{"formula": "ZrPtS2Se2", "sg": "Pm", "xc": "PBE+D3(BJ)", "bulk modulus B0 [GPa]": 43}
{"formula": "Si5C3Ge2", "sg": "P3m1", "case": "neutral silicon-on-carbon antisite defect (SiC) (site 1 of 3), 30-atom cell", "xc": "GFN1-xTB (tight binding)", "remark": "doubtful: it relaxed to a cell whose proportions differ from the given one's by over 8%", "density of states within about 0.4 eV of the Fermi energy [states/eV per atom]": 0.105}
{"formula": "orthorhombic GeS", "sg": "Pnma", "case": "sheet, 2 layers", "xc": "optB86b-vdW", "CBM depth below vacuum [eV]": 3.65, "observed": "GeS (Pnma): electron affinity 4.11 eV (photoemission ionisation energy minus band gap)"}
{"formula": "CrB4", "sg": "Immm", "case": "(110) surface, 7.2 Å film", "xc": "PBE", "remark": "doubtful", "density of states within about 0.2 eV of the Fermi energy [states/eV per atom]": 0.383}
{"formula": "CdCl2-type NiCl2", "case": "sheet, 2 layers", "xc": "PBE+D3(BJ)", "mean NN distance [Å]": 2.387, "distance between the outermost atomic planes [Å]": 8.377, "mean spacing of neighbouring layers [Å]": 5.749}
{"formula": "ordered Al0.25In0.25Ga0.5Sb", "sg": "Cm", "xc": "HSE06", "remark": "doubtful: it includes the strain energy of another functional's geometry", "InGaSb2–AlGaSb2 mixing energy (Cm endmembers as reference) [meV atom⁻¹]": 2.173}
{"formula": "Al", "case": "(111) film, about 12 Å thick, with Ti for the outermost Al", "xc": "LDA", "total magnetic moment per atom [μ_B/atom]": 0.41}
{"formula": "ordered Sr0.6Ca0.4O", "sg": "C2/m", "xc": "SevenNet-0+D3(BJ) (machine-learned potential)", "formation energy per atom [eV atom⁻¹]": -2.97}
{"formula": "Fe2PtNi9", "sg": "Cmmm", "xc": "SCAN", "theoretical bandgap [eV]": 0.00}
{"formula": "WMoSi4", "sg": "P4/mmm", "case": "(110) surface, 9.0 Å film", "xc": "optB88-vdW", "E_vac − EF [eV]": 4.56}
{"formula": "ordered LiAg2Sn0.5Ge0.5", "sg": "R-3m", "case": "neutral germanium-on-lithium antisite defect (GeLi), 32-atom cell, from the pure elements", "xc": "PET-OMAD-S (machine-learned potential)", "formation energy [eV]": 1.71}
{"formula": "AlN", "sg": "F-43m", "xc": "PBEsol", "volume [Å^3/atom]": 10.5, "observed": "AlN (P63mc): volume 10.43 Å³/atom (diffraction)"}
{"formula": "A15 Ti3Ir", "sg": "Pm-3n", "case": "platinum-on-iridium substitution (PtIr), 1 in 8", "xc": "LAK", "remark": "doubtful: it includes the strain energy of another functional's geometry", "energy of substitution [eV]": -0.18}
{"formula": "Sr2NI", "sg": "R-3m", "xc": "AM05", "theoretical direct band gap [eV]": 1.875}
{"formula": "ordered InP0.8Sb0.2", "sg": "I-4", "case": "neutral antimony interstitial (Sb_i), 30-atom cell, from the pure elements", "xc": "PBEsol", "formation energy [eV]": 3.18}
{"formula": "Na6I5Cl", "sg": "C2/m", "xc": "PBEsol", "volume [Å^3/atom]": 30.9}